compound, space group, case, measured, functional, remark, result
PbCl2, "Cmce, #64", -, "PbCl2 (orthorhombic, Pnma): band gap = 4.88 eV (298 K)", LAK, -, computed direct band gap 3.619 eV
MoTaSe4, "P-6m2, #187", (0001)-plane biaxial strain: +1%, -, PBE+D3(BJ), -, volume per atom 21 Å^3/atom
AuSbS2, R-3m, -, -, PBEsol, -, average DOS within approximately ±0.2 eV of the Fermi level 0.298 states/eV per atom; avg. Fermi velocity vF 6.624 10⁵ m/s
Ag2NiSn, Fm-3m, -, -, MACE-MPA-0 (machine-learned potential), -, volume per atom 17 Å^3/atom
LaSc4InN6, C2/m, -, -, r2SCAN, -, ΔEf -1.6 eV atom⁻¹
K2TeOF4, "Cmcm, #63", at 1.5 GPa, K2TeOF4 (Cmcm) at ambient pressure: volume = 17.95 Å³/atom (diffraction), r2SCAN, -, volume per atom 16 Å^3/atom
FeBr3, "R-3, #148", -, -, HSE03, -, computed band gap Eg 2.1 eV
γ-Ni, -, -, "ordered moment = 0.6 μB (fcc, for Ni, 0 K, neutron diffraction)", PBEsol, -, total DOS at the Fermi energy 1.676 states/eV per atom; avg. Fermi velocity vF 2.899 10⁵ m/s; spin polarisation of the electronic states near the Fermi level -80.50 %; largest local magnetic moment (spin contribution) 0.628 Bohr magnetons
Janus SnSSe, "P3m1, #156", uniaxial [11-20] strain of +2.4%, -, PBE+D3(BJ), -, harmonic mean of the directional hole effective masses 0.647 m_0; strain energy 4.178 meV atom⁻¹; axial stress under uniaxial loading (tensile positive) 2.221 GPa
AgMo3, Pm-3m, -, -, PBE, -, "elastic constant C44 145.0 GPa; Drude ħω_p (rms average over x, y and z) 6.591 eV; product of resistivity and electron mean free path, averaged over directions 7.574 10⁻¹⁶ Ω m²; Poisson's ratio (Hill) 0.329; aggregate compressional wave velocity VP 5.694 km/s; transverse elastic wave velocity in the polycrystal 2.876 km/s"
BaSrTi2O6, Fm-3m, -1.2% biaxial strain in the (001) plane, -, PBEsol, -, "strain energy 4.313 meV atom⁻¹; average in-plane normal stress (+ tensile, − compressive) -4.722 GPa"
Hg3SSeTe, P3m1, on the lattice of Cd3SSeTe, -, PBEsol, -, computed band gap Eg 0.0 eV
ordered Bi2Se0.5Te2.5, -, "2D sheet, uniaxial strain of +2.4% in the sheet plane, transverse to the shortest primitive vector", -, PBE, -, ionization potential (IP) 5.3 eV
ordered Ga0.5Sc0.5N, "P3m1, #156", -, -, PBE, doubtful: it includes the strain energy of another functional's geometry, energy relative to the P-6m2 phase -60.12 meV atom⁻¹
GeSi2N4, "P2_1/m, #11", at 5 GPa, -, PBEsol, -, computed band gap Eg 3.9 eV
Ti8C5, "R-3m, #166", (0001)-plane biaxial strain: +1.5%, -, PET-MAD-S 1.6 (machine-learned potential), -, "strain energy 6.521 meV atom⁻¹; average in-plane normal stress (+ tensile, − compressive) 5.616 GPa"